Calculated properties

Compound; Symmetry; Case; Functional; Result; measured
Ta5NbN6; Pm; point defect Sb(Ta) (site 1 of 5), 1 out of 10; PBEsol; near-Fermi-level density of states (DOS, window half-width ≈ 0.4 eV) 0.153 states/eV per atom; -
Bi2Sb2Se3Te3; P-1; neutral point defect Bi(Te) (3-fold site), supercell size: 30 atoms, reference: pure elements; MACE-MPA-0+D3(BJ) (machine-learned potential); formation energy E_f 0.44 eV; -
BaMg2Pb2; P4/nmm; -; PBEsol; atomic volume 29.8 A^3/atom; volume = 30.27 Å³/atom (diffraction)
InAlSTe; C2; -; PBE; atomic volume 30.0 A^3/atom; -